- tetragonal AlNaTe2 (space group I4/mcm, tetragonal): DFT-HSE06 calculated bandgap energy 2.06 eV
- Ti5Re24 (space group I-43m), no spin: DFT-r2SCAN calculated bandgap energy 0.00 eV [experiment: Ti5Re24 (I-43m): band gap = 0 eV (a metal, no gap)]
- monoclinic ordered Hf14.5Ti0.5O16N9 (space group Cm, monoclinic): DFT-r2SCAN calculated bandgap energy 0.33 eV
- trigonal Cl2Ge2I2PtTe2 (space group P-3m1, trigonal): DFT-HSE06 calculated bandgap energy 1.08 eV
- MgV6Cu7 (space group C2/m): DFT-r2SCAN calculated bandgap energy 0.00 eV
- tetragonal InNbO4Te2Ti4 (space group P4/mmm, tetragonal): DFT-PBEsol calculated bandgap energy 0.00 eV
- monoclinic S12V7 (space group C2/m, monoclinic): DFT-r2SCAN calculated bandgap energy 0.00 eV
- trigonal AsI3Mg3 (space group P-3m1, trigonal): DFT-HSE06 calculated bandgap energy 2.80 eV
- orthorhombic In4Pt2Zr5 (space group Pnma, orthorhombic): DFT-r2SCAN calculated bandgap energy 0.00 eV
- triclinic BiF7Sb (space group P1, triclinic): DFT-HSE06 calculated bandgap energy 5.60 eV
- trigonal B144O23Ru (space group P3m1, trigonal): DFT-HSE06 calculated bandgap energy 1.69 eV
- orthorhombic BaFS (space group Cmce, orthorhombic): DFT-HSE06 calculated bandgap energy 2.94 eV [experiment: BaFS (C2/m): band gap = 2.7 eV (optical reflectance)]
- triclinic AgGe22MgO46 (space group P-1, triclinic): DFT-HSE06 calculated bandgap energy 2.22 eV
- monoclinic BeMg13P28SiSn13 (space group C2, monoclinic): r2SCANh calculated bandgap energy 2.38 eV
- tetragonal As2SnZn (space group P-4m2, tetragonal): DFT-HSE06 calculated bandgap energy 0.53 eV [experiment: As2SnZn (chalcopyrite, I-42d): band gap = 0.73 eV (300 K)]
- BeAl4B2O10 (space group P21/c): DFT-HSE06 calculated bandgap energy 8.44 eV
- orthorhombic NiO3Sr (space group Pnma, orthorhombic): r2SCAN+rVV10 calculated bandgap energy 1.71 eV
- monoclinic Ga17N3O21 (space group Cm, monoclinic): DFT-HSE06 calculated bandgap energy 3.36 eV
- orthorhombic AlO4ScSr (space group Pnma, orthorhombic): DFT-HSE06 calculated bandgap energy 5.08 eV
- triclinic Ga3MnNb11O36W (space group P1, triclinic): r2SCANh calculated bandgap energy 2.54 eV
- rhombohedral O3Ru (space group R-3c, rhombohedral): DFT-HSE06 calculated bandgap energy 0.00 eV
- tetragonal Al2BaHf2MgO12Y2 (space group I-42d, tetragonal): HSEsol calculated bandgap energy 6.01 eV
- orthorhombic InSe (space group Pnnm, orthorhombic): HSE06 with spin-orbit coupling calculated bandgap energy 1.16 eV [experiment: InSe (phase not stated): band gap = 1.19 eV (single crystal, 293 K)]
- monoclinic C2GdKO6 (space group C2/c, monoclinic): DFT-HSE06 calculated bandgap energy 6.15 eV
- rhombohedral Mo2O14Ta2W (space group R-3m, rhombohedral): DD-r2SCANH with spin-orbit coupling calculated bandgap energy 3.81 eV
- orthorhombic As5CsSi3Zn (space group P2221, orthorhombic): HSE06+D3 calculated bandgap energy 0.00 eV
- triclinic AlGa6O28Si8Tc (space group P1, triclinic): DFT-HSE06 calculated bandgap energy 3.29 eV
- monoclinic GaGdIn6Se20 (space group P21, monoclinic): DFT-HSE06 calculated bandgap energy 2.05 eV
- triclinic AsPt15RuS15 (space group P1, triclinic): DFT-HSE06 calculated bandgap energy 0.97 eV
- orthorhombic Al4As4MgTe (space group Cmc21, orthorhombic): DFT-HSE06 calculated bandgap energy 2.26 eV
- α-ClIn: DFT-HSE06 calculated bandgap energy 2.61 eV
- LaAl2As3 (space group Cmc21): DFT-HSE06 calculated bandgap energy 1.05 eV